Computed values

Calculations on tetragonal InSb (I4/m) with GGA-PBEsol (remark: without LO-TO splitting) yield a highest-frequency Γ mode without LO–TO splitting of 126 cm⁻¹. Experimentally, InSb (zincblende, F-43m) has a highest zone-centre phonon of 179.6 cm⁻¹ (300 K, polarized micro-Raman). With MACE-MPA-0 (machine-learned potential), we obtain for tetragonal Ga2ScYN4 (P4mm) (remark: without LO-TO splitting) a highest-frequency Γ mode without LO–TO splitting of 685 cm⁻¹.